DFT results

Compound & Symmetry & Case & Functional & Atomic volume [Å3/atom] & measured \\
\hline
TaMoN & P4/nmm, tetragonal & - & PBEsol & 12.2 & volume = 12.34 Å³/atom (diffraction) \\
ordered Hf$_{0.5}$Ti$_{0.5}$N & P4/nmm, tetragonal & 2 + 2 superlattice & PBEsol & 10.5 & - \\
In2GaN3 & I4/mmm & - & PBE & 12.1 & - \\
RbO & P6$_{3}$/mmc, hexagonal & - & PBEsol & 20.5 & - \\
ordered Sc$_{0.5}$Al$_{0.5}$N & P4/mmm, tetragonal & - & PBEsol & 9.9 & - \\
RuAgRh$_{2}$ & P3m1, trigonal & - & r²SCAN & 14.5 & - \\
ordered Mo$_{0.5}$W$_{0.5}$C & P-3m1, trigonal & - & r²SCAN & 10.5 & - \\
B2AsSb & R3m & - & PBEsol & 15.8 & - \\
Heusler MgNi2In & Fm-3m & - & PBEsol & 14.2 & - \\
BeZnSe$_{2}$ & P3m1, trigonal & - & rSCAN & 19.9 & - \\
NaZnSb & P4/nmm, tetragonal & - & SevenNet-0 (machine-learned potential) & 25.6 & volume = 24.61 Å³/atom (diffraction) \\
famatinite In$_{0.25}$Ga$_{0.75}$As & - & - & PET-MAD-S 1.6 (machine-learned potential) & 24.2 & - \\
In & Cmce & - & WC & 28.7 & In (I4/mmm): volume = 25.49 Å³/atom (diffraction) \\
ZnGeN$_{2}$ & R-3m, rhombohedral & - & PBE & 10.0 & ZnGeN2 (Pna21): volume = 11.40 Å³/atom (diffraction) \\
CsCl-type CaPd & Pm-3m, cubic & - & r²SCAN & 21.5 & - \\
tetragonal LaC2 & I4/mmm & +1.2% biaxial strain in the (001) plane & r²SCAN & 17.5 & unstrained LaC2 (I4/mmm): volume = 16.95 Å³/atom (diffraction) \\
zinc-blende BeS & F-43m, cubic & - & PET-OMAD-S (machine-learned potential) & 14.2 & - \\
YRu$_{2}$Si$_{2}$ & I4/mmm, tetragonal & - & PET-OMAD-S (machine-learned potential) & 16.2 & - \\
D022 NbAl$_{3}$ & - & - & LDA & 15.3 & - \\
ZrTiN2 & P4/mmm & 1 + 1 superlattice & PBE & 11.0 & - \\
YScAl$_{2}$N$_{4}$ & R-3m, rhombohedral & - & PBEsol & 10.5 & - \\
AlBAs$_{2}$ & R3m, rhombohedral & at 5 GPa & PBE+D3(BJ) & 17.2 & - \\
rock-salt TaC & - & - & SevenNet-0 (machine-learned potential) & 11.3 & volume = 11.04 Å³/atom (diffraction) \\
TiMo & Pm-3m, cubic & - & r²SCAN & 15.7 & - \\